When CaMoO4 (I41/a) is measured, the highest zone-centre phonon is 880 cm⁻¹ (scheelite, powder, Raman). PBE+D3 gives scheelite-type calcium molybdenum oxide (I4₁/a) (remark: without LO-TO splitting) a top optical phonon of 871 cm⁻¹.
As measured, MnTiO3 (R-3) has a highest zone-centre phonon of 684 cm⁻¹ (ilmenite, ceramic, 300 K, Raman spectroscopy). LAK predicts that pyrophanite (MnTiO3) (R-3) (remark: without LO-TO splitting) has a top optical phonon of 667 cm⁻¹.
Experimentally, NaCl (Fm-3m) has a highest zone-centre phonon of 164 cm⁻¹ (film, far-infrared transmission). revPBE gives common salt (remark: without LO-TO splitting) a top optical phonon of 131 cm⁻¹.
Experiment gives CuInS2 (I-42d) a highest zone-centre phonon of 328 cm⁻¹ (infrared spectroscopy). GGA-PBE gives roquesite (copper indium disulfide) (remark: without LO-TO splitting) a top optical phonon of 301 cm⁻¹.
LDA gives Ti2AlC MAX phase (P63/mmc) (remark: without LO-TO splitting) a top optical phonon of 677 cm⁻¹.
When BiTeI (P3m1) is measured, the highest zone-centre phonon is 150 cm⁻¹ (trigonal layered ambient-pressure phase, single crystal, polarised Raman spectroscopy). r2SCAN+rVV10 predicts that bismuth tellurium iodide (P3m1) (remark: without LO-TO splitting) has a top optical phonon of 153 cm⁻¹.
In the lab, Ta3N5 (orthorhombic Ta3N5, Cmcm) shows a highest zone-centre phonon of 910 cm⁻¹ (film, 300 K, Raman spectroscopy). vdW-DF2 gives orthorhombic tritantalum pentanitride (remark: without LO-TO splitting) a top optical phonon of 839 cm⁻¹.
As measured, SrTiO3 (Pm-3m) has a highest zone-centre phonon of 546.1 cm⁻¹ (cubic perovskite, single crystal, 300 K, FTIR reflectivity). AM05 gives tausonite (strontium titanium trioxide) (remark: without LO-TO splitting) a top optical phonon of 524 cm⁻¹.
As measured, AlN (F-43m) has a highest zone-centre phonon of 646 cm⁻¹ (film, infrared spectroscopic ellipsometry). vdW-DF3-opt2 gives aluminium nitride (remark: without LO-TO splitting) a top optical phonon of 717 cm⁻¹.
optB86b-vdW gives 1T-vanadium(IV) selenide (P3̄m1) (remark: without LO-TO splitting) a top optical phonon of 338 cm⁻¹.
PBE0 predicts that K3YF6 (P21/c) (remark: without LO-TO splitting) has a top optical phonon of 460 cm⁻¹.
In experiments on NiTiO3 (R-3), the highest zone-centre phonon is 705 cm⁻¹ (powder, Raman spectroscopy). r2SCAN+D4 predicts that ilmenite-type nickel titanium trioxide (remark: without LO-TO splitting) has a top optical phonon of 699 cm⁻¹.
r2SCAN+D3 predicts that rock-salt TiN (Fm-3m) (remark: without LO-TO splitting) has a top optical phonon of 537 cm⁻¹.
When KF (Fm-3m) is measured, the highest zone-centre phonon is 185.8 cm⁻¹. B3LYP gives B1 potassium fluoride (remark: without LO-TO splitting) a top optical phonon of 174 cm⁻¹.
rev-vdW-DF2 predicts that orthorhombic YFeO3 (Pnma) (remark: without LO-TO splitting) has a top optical phonon of 556 cm⁻¹.
In experiments on MnWO4 (P2/c), the highest zone-centre phonon is 885 cm⁻¹ (wolframite, highest Raman-active mode (Ag); infrared modes not listed, Raman spectroscopy). BEEF-vdW gives MnWO4 (P2/c) (remark: without LO-TO splitting) a top optical phonon of 815 cm⁻¹.
rev-vdW-DF2 predicts that chalcopyrite ZnSnP2 (I-42d) (remark: without LO-TO splitting) has a top optical phonon of 343 cm⁻¹.
Experimentally, TlCl (Pm-3m) has a zone-centre TO phonon of 62.8 cm⁻¹ (infrared absorption maximum). HSE06 gives TlCl (Pm-3m) (remark: without LO-TO splitting) a top optical phonon of 22 cm⁻¹.
Experiment gives CuO (C2/c) a highest zone-centre phonon of 633.5 cm⁻¹ (monoclinic tenorite, powder, in situ Raman). PBE+D3 gives monoclinic CuO (C2/c) (remark: without LO-TO splitting) a top optical phonon of 530 cm⁻¹.
When ZnGa2O4 (Fd-3m) is measured, the highest zone-centre phonon is 714 cm⁻¹ (Raman). r2SCAN0 predicts that spinel zinc gallium oxide (Fd3̄m) (remark: without LO-TO splitting) has a top optical phonon of 746 cm⁻¹.
Measurements on PbSe (Fm-3m) find a zone-centre TO phonon of 44 cm⁻¹ (300 K). r2SCAN+D3 predicts that clausthalite (lead monoselenide) (remark: without LO-TO splitting) has a top optical phonon of 42 cm⁻¹.
In the lab, CaS (Fm-3m) shows a highest zone-centre phonon of 229 cm⁻¹ (single crystal, infrared reflection). OFR2 gives rock salt calcium monosulfide (Fm3̄m) (remark: without LO-TO splitting) a top optical phonon of 235 cm⁻¹.
In experiments on BiMnO3 (C2/c), the highest zone-centre phonon is 637.4 cm⁻¹ (300 K, Raman scattering). BEEF-vdW gives BiMnO3 (C2/c) (remark: without LO-TO splitting) a top optical phonon of 503 cm⁻¹.
Experiment gives CdO (Fm-3m) a highest zone-centre phonon of 262 cm⁻¹ (rocksalt, infrared measurements). PBE+D3 predicts that B1 cadmium monoxide (remark: without LO-TO splitting) has a top optical phonon of 249 cm⁻¹.
revPBE+D3 gives NaCl-type indium(II) telluride (remark: without LO-TO splitting) a top optical phonon of 97 cm⁻¹.
revPBE predicts that chalcopyrite copper iron disulfide (remark: without LO-TO splitting) has a top optical phonon of 341 cm⁻¹.
r2SCAN+rVV10, harmonic predicts that stibnite diantimony trisulfide (remark: without LO-TO splitting) has a top optical phonon of 344 cm⁻¹.
As measured, LiCoO2 (R-3m) has a highest zone-centre phonon of 595 cm⁻¹ (rhombohedral layered, Raman spectroscopy). vdW-DF2 predicts that layered lithium cobalt dioxide (R3̄m) (remark: without LO-TO splitting) has a top optical phonon of 550 cm⁻¹.
Experiment gives Cu3N (cubic anti-ReO3, Pm-3m) a highest zone-centre phonon of 629.1 cm⁻¹ (film, FTIR reflectivity and transmissivity). r2SCAN+D3 predicts that tricopper nitride (Pm3̄m) (remark: without LO-TO splitting) has a top optical phonon of 687 cm⁻¹.
In experiments on NaF (Fm-3m), the highest zone-centre phonon is 250.5 cm⁻¹. revPBE predicts that rock salt sodium fluoride (remark: without LO-TO splitting) has a top optical phonon of 199 cm⁻¹.
revTPSS predicts that cadmium dichloride (R3̄m) (remark: it relaxed far from the starting structure; without LO-TO splitting) has a top optical phonon of 214 cm⁻¹.
Measurements on YTiO3 (Pnma) find a highest zone-centre phonon of 650 cm⁻¹ (single crystal, 80 K, polarized Raman scattering). HSEsol gives perovskite YTiO3 (Pnma) (remark: without LO-TO splitting) a top optical phonon of 685 cm⁻¹.